Computed values

Sc3O4F (#9) | DFT-HSE06 | calculated min. direct gap 5.89 eV
Li2MgAl4Te8 (#5) | DFT-HSE06 | calculated min. direct gap 2.75 eV | calculated energy gap including spin-orbit interaction 2.53 eV
KSbTe2 (#166) | DFT-HSE06 | calculated min. direct gap 1.66 eV | calculated energy gap including spin-orbit interaction 1.03 eV
NaAg2Mg2Ga3S8 (P2) | DFT-HSE06 | calculated min. direct gap 2.67 eV | calculated energy gap including spin-orbit interaction 2.56 eV | D_calc 3.48 g/cm^3 | formation energy with respect to competing phases 40 meV/atom
Ca3In2S4 (#164) | DFT-HSE06 | calculated min. direct gap 1.80 eV
La2ZnGeO2 (#194) | DFT-HSE06 | calculated min. direct gap 0.68 eV
RuGa2Sb6 (#2) | DFT-HSE06 | calculated min. direct gap 0.66 eV | calculated energy gap including spin-orbit interaction 0.55 eV
Cs2NiSiTe4 (#15) | DFT-HSE06 | calculated min. direct gap 1.98 eV | calculated energy gap including spin-orbit interaction 1.79 eV
CsMg4SbTe3 (#4) | DFT-HSE06 | calculated min. direct gap 2.61 eV | calculated energy gap including spin-orbit interaction 2.40 eV
InGaTe2 (#160) | DFT-HSE06 | calculated min. direct gap 1.89 eV
Cd3Al2Sn3As8 (#217) | DFT-HSE06 | calculated min. direct gap 0.42 eV
double perovskite strontium nickel tungstate (#87) | DFT-HSE06 | calculated min. direct gap 4.33 eV; vs experiment: optical gap 3.17 eV (from a Tauc plot for direct transitions, at room temperature, by diffuse reflectance, on a powder)